Formula & Space group & System & Theory & Remark & Result & experiment \\
\hline
wurtzite ZnTe (11-20) & P63mc & 8.7 Å slab & LDA & - & electron affinity 3.51 eV & ZnTe (F-43m): electron affinity = 3.53 eV \\
ordered Hf0.25Zr0.25Ti0.5O2 & Pm & - & HSEsol & doubtful: it includes the strain energy of another functional's geometry & energy of mixing ΔE_mix (reference states: ZrTiO4 and HfTiO4, both in space group P21/m) 0.179 meV per atom & - \\
ordered CoNiAl0.5In1.5 & I4mm & - & r2SCAN & doubtful: it includes the strain energy of another functional's geometry & formation enthalpy -0.09 eV/atom & - \\
ordered CdTe0.5Se0.5 & P-4m2 & - & WC & doubtful: it includes the strain energy of another functional's geometry & energy of mixing ΔE_mix (reference states: CdTe and CdSe, both in space group F-43m) 13.61 meV per atom & - \\
Ag3LiSe2 & C2/m & - & PET-OMAD-S (machine-learned potential) & - & mean atomic volume 20.0 Å^3/atom & - \\
CuAl2 (010) & Cmcm & 17.5 Å slab & PBEsol & - & surface energy 1.28 J/m² & - \\
ordered Zr0.5Ti0.5C & R-3m & neutral Ti-on-Zr antisite, 28-site supercell, all Δμ = 0 relative to the elemental phases & PET-OMAD-S (machine-learned potential) & - & formation energy 0.14 eV & - \\
MgTaNbO6 & P-421m & (100) surface, 7.1 Å film & PBEsol & - & surface energy 1.11 J/m² & - \\
WTaGe2Si2 (010) & Amm2 & 4.6 Å slab & PBE & - & calculated bandgap 0.00 eV & - \\
orthorhombic PtSi (100) & Pnma & 8.4 Å slab & PBEsol & - & average nearest-neighbor distance 2.384 Å; extent of the slab's atomic coordinates along the surface normal 7.298 Å; shortest interatomic distance d_min 2.347 Å & - \\
Bi3SbS2Se4 & Cm & - & r2SCAN+rVV10 & - & formation enthalpy -0.41 eV/atom & - \\
AgInS2 & Pna21 & (010) surface, 4.1 Å film & WC & doubtful: it includes the strain energy of another functional's geometry & surface energy 0.36 J/m² & - \\
ordered GeTe0.5Se0.5 & Pmc21 & two-dimensional structure, 1-layer & LDA & - & calculated direct gap E_g,dir 0.849 eV & - \\
PtS2 & P-3m1 & sheet, 4 layers & PBE+D3(BJ) & - & cleavage energy E_cl 0.62 J/m² & - \\
Cd3SeTe2 & P3m1 & neutral Cd vacancy (next to 3 Se and 1 Te), 24-atom cell & r2SCAN+rVV10 & doubtful: the moment doesn't fit the electron count, so bands are partly filled on this k-mesh & calculated largest gap near E_F 1.118 eV; calculated energy of the lowest unoccupied state relative to the highest occupied state 0.000 eV & - \\
In2GaPAs2 & P1 & - & PBE & - & calculated energy of the lowest unoccupied state relative to the highest occupied state 0.000 eV & - \\
GeSiCSn (11-20) & P3m1 & 3.7 Å slab & PBEsol & - & VBM depth below vacuum 4.84 eV & - \\
Bi3Sb3Se4Te5 & - & two-dimensional structure & HSE06 & - & calculated bandgap 1.06 eV & - \\
ZnAgPt2 & Pmmm & neutral Pt vacancy, biaxially strained by +1% in the (100) plane (tetragonal {100}), cell of 32 atoms, relative to the elemental phases & PBEsol & - & formation energy 1.28 eV & - \\
Mn (110) & Fm-3m & 13.5 Å slab & r2SCAN & doubtful & WF 4.44 eV & Mn (I-43m): work function = 4.1 eV (photoelectric) \\
AlGaInP3 (010) & Imm2 & 4.0 Å slab & r2SCAN & - & VBM depth below vacuum 5.75 eV & - \\
NbSiAs (100) & P4/nmm & 3.5 Å slab & PBE & - & surface energy 1.75 J/m² & - \\
3R-MoS2 & - & two-dimensional structure, N = 5 layers & PBE0@PBE & - & calculated bandgap 1.95 eV & - \\
VTi2HfO8 & Pm & - & PBEsol+U & doubtful & calculated largest gap near E_F 1.766 eV & - \\